Computed values

Q: What does PBEsol give for a two-dimensional crystal of ordered GeS0.25Se0.75?
A: The ionization energy is 4.3 eV.

Q: What does LDA give for a two-dimensional crystal of Bi1 Sb1 Te3 in C2/m, no. 12 (2 monolayers)?
A: The ionization energy is 5.1 eV.

Task: estimate the r2SCAN result for a (110) slab of Ca1 F1 H1 in F-43m, no. 216 (t_film = 11.5 Å).
Answer: ionization energy 5.1 eV

Q: What does PBE give for a (010) slab of ordered TaAs0.5P0.5 in Imm2, no. 44 (t_film = 3.4 Å)?
A: The ionization energy is 4.8 eV.

Q: What does HSE06@PBE give for a (010) slab of ferroelectric orthorhombic HfO2 (t_film = 15.0 Å)?
A: The ionization energy is 8.2 eV.

Task: estimate the PBEsol+U result for a (11-20) slab of Hg1 S1 Se1 Zn1 in P3m1, no. 156 (t_film = 8.0 Å).
Answer: ionization energy 5.7 eV

Q: What does HSE06@PBE give for the (010) surface of In2AlP3 in Imm2 (12.2 Å film)?
A: The ionization energy is 5.7 eV.

Q: What does HSE06@PBE give for a (010) slab of Al2 Ga1 Sb3 in Imm2, no. 44 (t_film = 13.2 Å)?
A: The ionization energy is 5.0 eV.

Task: estimate the HSE06@PBE result for a (010) slab of O5 Ta2 in Cmmm, no. 65 (t_film = 19.5 Å).
Answer: ionization energy 6.8 eV

Q: What does PBE give for a (11-20) slab of ordered ZnS0.5Te0.5 in R3m, no. 160 (t_film = 6.2 Å)?
A: The ionization energy is 5.6 eV.

Task: estimate the PBE0@PBE result for a two-dimensional crystal of 2H-WS2 (5 monolayers).
Answer: ionization energy 5.7 eV
Experimentally, WS2 (R3m) has an ionisation energy of 5.74 eV (film, 1 layer).

Task: estimate the PBEsol result for a (010) slab of Al1 Ga2 Li3 O6 in C2/m, no. 12 (t_film = 13.0 Å).
Answer: ionization energy 5.8 eV

Q: What does vdW-DF give for a two-dimensional crystal of Mo3 S4 Se4 W1 in R3m, no. 160 (1L) (remark: doubtful)?
A: The ionization energy is 5.3 eV.

Task: estimate the HSE06 result for a (110) slab of NaCl-type LiH (t_film = 5.7 Å).
Answer: ionization energy 5.2 eV

Q: What does revPBE+D3(BJ) give for a (10-10) slab of Cl1 H1 Li2 in R-3m, no. 166 (t_film = 6.7 Å)?
A: The ionization energy is 4.7 eV.

Task: estimate the r2SCAN result for a (001) slab of low cristobalite (SiO2) (t_film = 10.6 Å).
Answer: ionization energy 8.4 eV
Experimentally, SiO2 (amorphous) has an ionisation energy of 9.4 eV.

Task: estimate the HSE06@PBE result for a (10-10) slab of Al1 In5 N6 in P31m, no. 157 (t_film = 15.8 Å).
Answer: ionization energy 6.0 eV

Q: What does PBE give for a (110) slab of Ba2 Ca1 Mo1 O6 in Fm-3m, no. 225 (t_film = 11.8 Å)?
A: The ionization energy is 4.9 eV.

Task: estimate the PBEsol result for a (010) slab of Al5 As2 P2 Sb1 in Imm2, no. 44 (t_film = 8.1 Å).
Answer: ionization energy 4.9 eV

Q: What does r2SCAN+D3(BJ) give for a two-dimensional crystal of Bi1 Sb1 Se2 Te1 in R3m, no. 160 (2 monolayers) (remark: doubtful)?
A: The ionization energy is 4.7 eV.

Task: estimate the r2SCAN result for a (110) slab of altaite (PbTe) (t_film = 11.5 Å).
Answer: ionization energy 4.6 eV
Experiment gives PbTe (Fm-3m) an ionisation energy of 5 eV (photoemission threshold).

Task: estimate the LDA result for a sheet of Mo2Te3S in Cm (2 layers) (remark: doubtful).
Answer: ionization energy 4.6 eV

Q: What does LDA give for a (010) slab of ordered Mg0.25Cd0.75O in Amm2, no. 38 (t_film = 12.9 Å)?
A: The ionization energy is 5.9 eV.

Task: estimate the rev-vdW-DF2 result for a (100) slab of Ge1 Sc2 Se1 Te3 in Imm2, no. 44 (t_film = 8.7 Å).
Answer: ionization energy 4.9 eV